1. MgS3Zn2 (space group I-4m2), neutral sulfur interstitial (S_i), 30-atom cell, from the pure elements: HSE06 (remark: doubtful: it includes the strain energy of another functional's geometry) ΔEf 1.64 eV
2. C40 TaSi2 (space group P6422), (11-20) surface, 3.2 Å film: HSE06 (remark: doubtful) D(E) averaged from about 0.2 eV below to about 0.2 eV above EF 0.292 states/eV per atom
3. L12 CrPt3 (space group Pm-3m): LDA V/N 14.1 Å³ per atom [measured: volume 14.52 Å³/atom (diffraction)]
4. Ge3Ni4Y2Zn (space group C222), copper substituting for nickel (Cu_Ni) (site 2 of 3), 1 in 12: vdW-DF3-opt1 D(E) averaged from about 0.4 eV below to about 0.4 eV above EF 0.633 states/eV per atom
5. Se3V2(010) slab (space group Cm), 20.6 Å film: BEEF-vdW D(E) averaged from about 0.2 eV below to about 0.2 eV above EF 0.466 states/eV per atom, spin polarization P close to the Fermi level 20.26 %, max. atomic spin moment ms 1.090 Bohr magnetons
6. Al3Pt2 (space group P-3m1), cobalt substituting for aluminum (Co_Al) (6-fold site), 1 in 18: HSE06 D(E) averaged from about 0.4 eV below to about 0.4 eV above EF 0.183 states/eV per atom, spin polarization P close to the Fermi level -2.89 %, net spin magnetic moment per cell 2.491 Bohr magnetons, max. atomic spin moment ms 2.269 Bohr magnetons
7. CMo2 (space group P-31m), copper substituting for molybdenum (Cu_Mo), 1 in 18: r2SCAN (remark: doubtful) substitution energy E_sub 1.29 eV
8. AgBi2Pt(11-20) slab (space group P-3m1), 8.9 Å film: v2-sregTM D(E) averaged from about 0.2 eV below to about 0.2 eV above EF 0.477 states/eV per atom
9. BaNOY(100) slab (space group Pca21), 10.7 Å film: HSE06 mean nearest-neighbour (NN) spacing 2.274 Å, film thickness (nucleus to nucleus) 8.430 Å, shortest nearest-neighbor distance 2.110 Å
10. PtS7SeSn3 (space group Cm), antimony substituting for tin (Sb_Sn) (next to 6 S), 1 in 6: SCAN (remark: doubtful: it includes the strain energy of another functional's geometry) substitution energy E_sub 1.25 eV
11. MnIr3 (space group Pm-3m), (111) surface, 8.7 Å film: HSE06 magnetic moment 0.88 μ_B/atom
12. AlCoIrMn (space group F-43m): r2SCAN bulk modulus B0 204 GPa
13. Al4C5Ta2 (space group C2/m), neutral carbon vacancy defect (v_C) (next to 3 Al and 3 Ta), 33-atom cell: mBEEF D(E) averaged from about 0.4 eV below to about 0.4 eV above EF 0.135 states/eV per atom
14. Fe5CoNi4, (110) film, about 8 Å thick ({310} on the underlying tetragonal axes): PBEsol+DMFT largest long-lived d-shell local moment in the paramagnetic state 2.737 Bohr magnetons, maximum short-time (τ = 0) d-shell moment 2.886 Bohr magnetons
15. Pt3Te8 (space group R-3), neutral hydrogen interstitial defect (H_i), 33-atom cell, Te-rich: optB88-vdW (remark: doubtful: it includes the strain energy of another functional's geometry) ΔEf 0.69 eV
16. Ru3Al2B2 (space group Cmmm), (100) surface, 7.6 Å film: r2SCAN D(E) averaged from about 0.2 eV below to about 0.2 eV above EF 0.479 states/eV per atom
17. AsHgP(11-20) slab (space group P3m1), 10.5 Å film: LDA work function Φ 4.92 eV
18. MgNiSc (space group P31m): HSE06 D(E) averaged from about 0.4 eV below to about 0.4 eV above EF 0.632 states/eV per atom
19. GeTiY(100) slab (space group I4/mmm), 6.0 Å film: r2SCAN magnetic moment 0.55 μ_B/atom
20. AlCl6Rh, cobalt substituting for rhodium (Co_Rh) in a sheet, 1 in 4: r2SCAN+rVV10 electron affinity (EA) 5.48 eV
21. AgBa5 (space group P4/mmm), magnesium substituting for silver (Mg_Ag), 1 in 4: MS-PBEl D(E) averaged from about 0.4 eV below to about 0.4 eV above EF 1.451 states/eV per atom
22. NbFe4Rh (space group F-43m), Mn substituting for Nb, 1 in 4: HSE06 D(E) averaged from about 0.4 eV below to about 0.4 eV above EF 0.514 states/eV per atom, spin polarization P close to the Fermi level -28.04 %, net spin magnetic moment per cell 51.94 Bohr magnetons, max. atomic spin moment ms 4.239 Bohr magnetons
23. orthorhombic Np(001) slab, 3.5 Å film: PBEsol E_surf 2.79 J/m2
24. ordered Sr0.5Ca0.5Te2(100) slab (space group P4/nbm), 6.8 Å film: r2SCAN IP 5.51 eV
25. LaPt2PdSi2 (space group P-3m1), (10-10) surface, 10.9 Å film: PET-OMAD-S (machine-learned potential) E_surf 1.71 J/m2
26. Zn2ZrTi3O10 (space group Cm): r2SCAN (remark: doubtful) average electron effective mass 2.80 m₀
27. Ni6Pt (space group R-3m): EAM (force field) stiffness matrix element C44 64.12 GPa, VRH Poisson's ratio 0.323, isotropic aggregate VP 4.919 km s⁻¹, polycrystalline transverse sound velocity 2.518 km s⁻¹, Debye temperature ΘD from the average sound velocity 372.7 K
28. Y2NBi (space group P4/nmm), (100) surface, 11.3 Å film: r2SCAN D(E) averaged from about 0.2 eV below to about 0.2 eV above EF 0.104 states/eV per atom
29. ordered Al0.25In0.75P0.25As0.25Sb0.5 (space group Amm2): HSE06 computed Eg 0.48 eV
30. ordered PbS0.5Se0.25Te0.25 (space group R-3m): MACE-MPA-0 (machine-learned potential) V/N 30.0 Å³ per atom
31. As3CsMg2Zn2 (space group P-4m2), neutral argon interstitial defect (Ar_i), 32-atom cell, from the pure elements: PBEsol ΔEf 2.46 eV
32. Ag2BaIn2(100) slab (space group P4/nmm), 9.5 Å film: r2SCAN+SOC (remark: doubtful: it includes the strain energy of another functional's geometry) E_surf 0.69 J/m2